Calculated properties

ScRh3B (space group Pm-3m) by r2SCAN meta-GGA -> formation energy from the elements -0.81 eV per atom
MgPb4SSe4 (space group I4mm), +2.4% equibiaxial strain in (110) by DFT (PBE) -> computed min. direct gap 0.812 eV
Rb2PbSnBr6 (space group P4/mmm) by PET-OMat-S+D3(BJ) (machine-learned potential) -> formation energy from the elements -1.45 eV per atom
Bi2Sb2SeS2Te3, two-dimensional crystal by DFT-LDA -> electron affinity 5.11 eV
SnTiO2Se (space group Pmm2), at 5 GPa by DFT (PBEsol) -> lattice parameter a 3.854 Å, unit-cell parameter b 4.929 Å, cell length c 4.036 Å, density 6.010 g cm⁻³, average nearest-neighbor distance ⟨dNN⟩ 2.156 Å
La3Fe13B2 (space group P6/mmm) by DFT (PBE) -> formation energy from the elements -0.05 eV per atom
HfTiSi2O8 (space group Immm) by RPBE -> hole conductivity effective mass (directional harmonic mean) 1.889 m0
CSi3 (space group R3m) by r2SCAN+rVV10 (remark: doubtful: it includes the strain energy of another functional's geometry) -> formation energy from the elements 0.27 eV per atom
alpha-Ga4GeO8 (space group C2/m) by DFT (PBE) (remark: doubtful: it includes the strain energy of another functional's geometry) -> formation energy from the elements -1.72 eV per atom
MnFe4Pt2Ni3 (space group Pm) by r2SCAN meta-GGA -> density of states within about 0.2 eV of the Fermi energy 0.630 states/eV per atom, spin polarization ratio near the Fermi energy -52.68 %, maximum spin magnetic moment on a single atom 3.750 μ_B
Ti5Nb2N7 (space group C2/m), C2/m chemical order, 33% hetero-pairs by DFT-LDA -> formation energy from the elements -2.19 eV per atom
Cd5S4Se (space group R3m), -0.8% biaxial strain in the (10-10) plane by Stillinger-Weber (force field) -> volume 25.1 Å^3/atom
wurtzite ZnSe (space group P63mc), -2% biaxial strain in the (0001) plane by DFT (PBE) -> volume 22.9 Å^3/atom [experimental value: unstrained ZnSe (P63mc): volume 22.39 Å³/atom (diffraction)]
GeSc2Se2Te2 (space group I-4m2), -1.2% equibiaxial strain in (001) by TASK -> hole conductivity effective mass (directional harmonic mean) 0.167 m0
InGaNAs (space group P3m1) by optB88-vdW (remark: without LO-TO splitting) -> highest Γ-point phonon frequency 565 cm^-1
RuPtNi6 (space group Pmm2) by DFT (PBEsol) -> formation energy from the elements 0.05 eV per atom